Simulation summary

Compound, Space group, System, Functional, Remark, Result, experimental value
SbS2, C2/m, -, HSEsol, -, calculated minimum vertical band gap 1.403 eV, -
KZn2BO3Br2, R32, "neutral B vacancy, 36-atom cell", HSE, -, calculated largest eigenvalue gap in the neighborhood of the Fermi level 2.694 eV; calculated occupied-unoccupied gap 1.067 eV; net spin magnetisation per cell 3 Bohr magnetons; maximum atom-resolved spin moment 0.775 Bohr magnetons, undoped KZn2BO3Br2 (R32): optical gap = 5.93 eV (UV absorption)
Ba2Ir2Al7In, P2/m, -, GGA-PBEsol, -, calculated energy band gap 0.00 eV, -
YIn2N3, Immm, -, r²SCAN, -, mean atomic volume 13.4 Å³ per atom, -
W3MoGe2Si6, C2/m, "point defect Ga_Si (next to 3 Mo, 5 Si and 2 W), site fraction 1/18", OFR2, doubtful: it includes the strain energy of another functional's geometry, substitution energy 0.40 eV, -
Sn2ZnO3, Pmmn, "2D slab, 1L nanosheet", HISS, -, calculated energy band gap 3.87 eV, -
Mg2Ir5GaB2, P4/mbm, -, r2SCAN+rVV10, -, electronic density of states near the Fermi level (within about 0.4 eV) 0.263 states/eV per atom, -
KIO3, Pmn21, -, SevenNet-0 (machine-learned potential), -, mean atomic volume 18.7 Å³ per atom, KIO3 (P1): volume = 17.76 Å³/atom (diffraction)
ZrSiO4, I41/amd, -, PBEsol0, -, calculated largest eigenvalue gap in the neighborhood of the Fermi level 7.154 eV; calculated occupied-unoccupied gap 7.154 eV, "band gap = 6.5 eV (body-centred tetragonal, approximate)"
Sr2SnO2S2, C2/m, -, PBEsol+D3(BJ), -, calculated energy band gap 2.29 eV, -
Ga5SbAs2Se3, Pmm2, -, r2SCAN+rVV10, doubtful: it includes the strain energy of another functional's geometry, heat of formation -0.48 eV per atom, -
Sc6MoAs2, P-62m, "(10-10) surface, 6.3 Å film", r²SCAN, -, electronic density of states near the Fermi level (within about 0.2 eV) 0.698 states/eV per atom, -
Sc2TiZn3, P4/mmm, "(110) face, 9.1 Å thick film", r²SCAN, -, electronic density of states near the Fermi level (within about 0.2 eV) 1.167 states/eV per atom, -
SnGe5Se5Te, P3m1, "point defect In_Sn, site fraction 1/4", HSE, -, substitution energy 0.08 eV, -
Zr2Ti2Se5S3, Cm, -, r2SCAN+D3(BJ), -, mixing enthalpy with respect to P2/m ZrTiSe4 and P2/m ZrTiS4 -4.153 meV atom⁻¹, -
AgVF6, C2/m, -, GGA-PBEsol, -, a 9.551 Å; b-axis length 5.855 Å; lattice parameter c 5.546 Å, -
Hf2TaSe6, R-3, "2D slab, 4 monolayers", r2SCAN+D3(BJ), -, E_vac − E_F 5.00 eV, -
MnNi6Zn, P-6m2, "neutral H interstitial, 24-atom cell, from the pure elements", HSE, doubtful: it includes the strain energy of another functional's geometry, energy of formation -0.11 eV, -
Sn3GeSe4S4, P1, -, rev-vdW-DF2, -, mean atomic volume 28.5 Å³ per atom, -
BaSr3O8, Immm, -, GGA-PBEsol, -, heat of formation -1.96 eV per atom, -
HfNb2VN4, P3m1, "(11-20) face, 4.4 Å thick film", vdW-DF3-opt1, -, E_vac − E_F 4.08 eV, -
La4InTe3, I4/mmm, "point defect In_i^×, supercell of 32 atoms", r²SCAN, -, electronic density of states near the Fermi level (within about 0.4 eV) 0.492 states/eV per atom, -
Ca4SnP, P4/mmm, "point defect Ca_Sn^×, supercell of 24 atoms", r2SCAN-L, -, electronic density of states near the Fermi level (within about 0.4 eV) 0.584 states/eV per atom, -
La4Ge2As, I-42d, -, HSE, -, electronic density of states near the Fermi level (within about 0.4 eV) 0.633 states/eV per atom, -
BaSr2CrF8, P-1, -, PBEsol+SOC, -, maximum atom-resolved spin moment 3.638 Bohr magnetons; maximum absolute m_orb over all atomic sites 0.022 Bohr magnetons, -
titanite-type CaGe2O5, C2/c, "Si substituting for Ge (6-fold site), 1 in 8", r²SCAN, -, a 6.524 Å; b-axis length 8.732 Å; lattice parameter c 6.835 Å; average bond length at the dopant site (6 nearest neighbors) 1.807 Å; relative change in mean atomic volume -1.851 %, -
GaAlAsSb, Pmm2, -, HSE, -, calculated energy band gap 1.19 eV, -
BiSF, P63mc, "(11-20) face, 4.0 Å thick film", HISS, -, calculated minimum vertical band gap 3.713 eV, -
β-BiTaO4, -, "point defect Zn_Bi (site 2 of 2), site fraction 1/4", WC, "doubtful: the moment doesn't fit the electron count, so bands are partly filled on this k-mesh", calculated largest eigenvalue gap in the neighborhood of the Fermi level 2.796 eV; calculated occupied-unoccupied gap 0.000 eV, "undoped BiTaO4 (P-1): band gap = 3.06 eV (powder, UV-vis diffuse reflectance)"
KTaN2, I-42d, "point defect O_N, site fraction 1/16", GGA-PBEsol, -, substitution energy -1.29 eV, -
Zr3TiMoC5, Cm, "point defect V_C^× (site 5 of 5), supercell of 30 atoms", HSE, -, electronic density of states near the Fermi level (within about 0.4 eV) 0.168 states/eV per atom, -
InP, P42/mnm, "(001) face, 14.6 Å thick film", vdW-DF3-opt2, -, calculated energy band gap 0.57 eV, bulk InP (F-43m): band gap = 1.35 eV (300 K)